First-principles data

Within DFT-HSE06, Sr2BaSiO5 in I4/mcm is found to have a computed least direct gap of 5.43 eV. Within DFT-HSE06, AlGeSe in R-3m is found to have a computed least direct gap of 1.41 eV. Sn2O3 (tin sesquioxide) in R-3 was studied in DFT-HSE06, where its computed least direct gap equals 3.54 eV, its computed band gap with spin-orbit coupling equals 3.52 eV, its density equals 5.03 g/cm³ and its energy above competing phases equals 47 meV/atom. MgGa2Te4 in I-4 was studied in DFT-HSE06, where its computed least direct gap equals 2.37 eV and its computed band gap with spin-orbit coupling equals 1.96 eV. Within DFT-HSE06, Zn2OSe in I-42d is found to have a computed least direct gap of 1.84 eV and a computed band gap with spin-orbit coupling of 1.81 eV. MgZn2Se3 in Cc was studied in r²SCANh, where its computed least direct gap equals 2.90 eV, its density equals 4.55 g/cm³ and its energy above competing phases equals 12 meV/atom. ordered Bi2Te2.5S0.5 in Cm was studied in DFT-HSE06, where its computed least direct gap equals 0.86 eV and its computed band gap with spin-orbit coupling equals 0.00 eV. Within DFT-HSE06, La3SbO7 in Cmcm is found to have a computed least direct gap of 4.97 eV and a computed band gap with spin-orbit coupling of 4.61 eV. 3R-ScAgO2 was studied in DFT-HSE06, where its computed least direct gap equals 4.16 eV, its computed band gap with spin-orbit coupling equals 3.53 eV, its density equals 5.54 g/cm³ and its energy above competing phases equals -28 meV/atom. In experiments on it, the optical gap is 3.8 eV (powder, diffuse reflectance). P4O3S6 in P21/m was studied in DFT-HSE06, where its computed least direct gap equals 4.13 eV. CuSbS3 in P21/c was studied in DFT-HSE06, where its computed least direct gap equals 1.79 eV, its computed band gap with spin-orbit coupling equals 1.59 eV, its density equals 3.94 g/cm³ and its energy above competing phases equals 77 meV/atom. ordered CuInTe1.5S0.5 in C2 was studied in DFT-HSE06, where its computed least direct gap equals 0.99 eV. CuPS in Pnma was studied in DFT-HSE06, where its computed least direct gap equals 0.74 eV. Within DFT-HSE06, SrBa2TeO6 in R-3 is found to have a computed least direct gap of 5.45 eV. GeV3O9 in P-1 was studied in r²SCAN+U, where its computed least direct gap equals 1.11 eV. Within r²SCAN+U+rVV10, NbTiCrO6 in Pc is found to have a computed least direct gap of 2.21 eV. Within DFT-HSE06, RhBaF5 in C2/c is found to have a computed least direct gap of 2.87 eV and a computed band gap with spin-orbit coupling of 2.83 eV. WO(SO4)2 in P21/c was studied in DFT-HSE06, where its computed least direct gap equals 5.49 eV. PbNi2V2O8 (lead nickel vanadate) in I41cd was studied in r²SCAN+U, where its computed least direct gap equals 3.18 eV and its computed band gap with spin-orbit coupling equals 3.11 eV. Within DFT-HSE06, beta-niobium oxynitride is found to have a computed least direct gap of 2.88 eV. In experiments on NbON (P21/c), the band gap is 2.1 eV (film). HgAu2GeTe2Se2 in C2 was studied in DFT-HSE06, where its computed least direct gap equals 1.70 eV. Within DFT-HSE06, Sm2O2Te in I4/mmm (remark: 4f levels left out) is found to have a computed least direct gap of 2.97 eV. Pr2Zr2O7 (praseodymium zirconate) in Fd-3m was studied in DFT-HSE06 (remark: 4f levels left out), where its computed least direct gap equals 5.32 eV. Within PBE0, CaTi2F10 in C2/m is found to have a computed least direct gap of 7.42 eV, a density of 2.50 g/cm³ and an energy above competing phases of 31 meV/atom. ordered Ga0.75Al0.25N in Cm was studied in DFT-HSE06, where its computed least direct gap equals 3.71 eV and its computed band gap with spin-orbit coupling equals 3.70 eV. Experimentally, Ga0.75Al0.25N (alloy, amorphous) has an optical gap of 4.1 eV (film, from transmission cutoff near 300 nm, UV-visible transmission). Experimentally, Ga0.75Al0.25N (alloy, P63mc) has a band gap of 3.95 eV (film, 106 nm, 300 K, spectroscopic ellipsometry). Cd4CaS5 in P3m1 was studied in DFT-HSE06, where its computed least direct gap equals 2.30 eV and its computed band gap with spin-orbit coupling equals 2.28 eV. weberite-type TaY3O7 in C2221 was studied in DFT-HSE06, where its computed least direct gap equals 5.43 eV. Within r²SCANh, GaIn6Bi17O36 in P1 is found to have a computed least direct gap of 3.37 eV, a computed band gap with spin-orbit coupling of 3.08 eV, a density of 8.35 g/cm³ and an energy above competing phases of 76 meV/atom. Within DFT-HSE06, ordered ZnSe0.75S0.25 in R3m is found to have a computed least direct gap of 2.40 eV, a computed band gap with spin-orbit coupling of 2.26 eV, a density of 4.93 g/cm³ and an energy above competing phases of 10 meV/atom. Within HSE06+D3, SnTiSe3 in Pnma is found to have a computed least direct gap of 0.38 eV, a computed band gap with spin-orbit coupling of 0.36 eV, a density of 5.89 g/cm³ and an energy above competing phases of 27 meV/atom. AlGeO3 in P-31m was studied in DFT-HSE06, where its computed least direct gap equals 5.04 eV, its computed band gap with spin-orbit coupling equals 5.04 eV, its density equals 4.21 g/cm³ and its energy above competing phases equals 6 meV/atom. PdTb2O4 in Cmce was studied in DFT-HSE06 (remark: 4f levels left out), where its computed least direct gap equals 1.97 eV and its computed band gap with spin-orbit coupling equals 1.86 eV.